Computed values

Crystal, Space group, Case, Functional, Remark, Mean atomic volume [Å³ per atom], measured
Mn2Rh5Cu, No. 139, at 4 gigapascals, DFT-PBEsol, not the ground state, 12.8, -
CsRbCdFeH6, P3m1, -, DFT-PBEsol, -, 15.9, -
K3Na2AuO2Te, P-4m2, +2% biaxial strain in the (001) plane, DFT-PBEsol, -, 27.3, -
Ta2Mn4FeIr, No. 6, -, MACE-MPA-0 (machine-learned potential), not the ground state, 13.7, -
Sr2FeAsO6, No. 87, alternating spin-up and spin-down (110) planes, DFT-PBEsol, -, 11.4, -
Ca2Ag3Ga, R-3m, -, DFT (LDA), -, 19.8, -
Ba2Au5Sb2As, No. 115, -, DFT-PBEsol, -, 25.3, -
CuMnO2, No. 2, -1% (001) biaxial strain, SevenNet-0 (machine-learned potential), -, 12.0, unstrained CuMnO2 (C2/m): volume 11.38 Å³/atom (diffraction)
YWF6, No. 225, -0.5% (001) biaxial strain, CHGNet 0.3.0 (machine-learned potential), -, 20.0, -
CdGa2SiAs4, I-42m, -, PET-OMat-S+D3(BJ) (machine-learned potential), -, 23.4, -
C9H5N, P-1, -, r²SCAN+D3(BJ), -, 10.8, "volume 11.28 Å³/atom (120 K, diffraction)"
SnGe4Se5, C2/m, -1% uniaxial strain along [100], GAM, -, 26.4, -
Sb2STe2, Cm, at 6 GPa, PET-OMAD-S+D3(BJ) (machine-learned potential), -, 23.7, -
beta-quartz silicon dioxide, -, -1.2% uniaxial deformation along [0001], DFT-HSE06, -, 13.6, unstrained SiO2 (P6222): volume 13.23 Å³/atom (diffraction)
TaPd, P4/nmm, -2% uniaxial strain along [100], MS-PBEl, -, 16.2, -
TlSe-type In0.5Ga0.5Te, -, -, MACE-MPA-0 (machine-learned potential), -, 31.4, -
strontium molybdate, No. 141, -, r²SCAN-L, -, 16.8, SrMoO4 (I41/a): volume 14.59 Å³/atom (diffraction)
CH4P2Te, P21212, at 0.5 GPa, rVV10, -, 16.3, -
Be2Mg3Se2Te3, R3m, -2% biaxial strain in the (0001) plane, SCAN+rVV10, -, 25.3, -
KNbN2, No. 227, -, DFT-PBEsol, -, 21.2, -
GaSb, Pa-3, -, DFT-r2SCAN, -, 26.5, -
CuCAsS, No. 160, -, DFT-PBEsol, -, 20.1, -
rhombohedral erbium oxyfluoride, -, -, rVV10, -, 13.3, -
Ge6S3Se2Te, Cm, +2.4% biaxial strain in the (001) plane, DFT-PBEsol, -, 22.2, -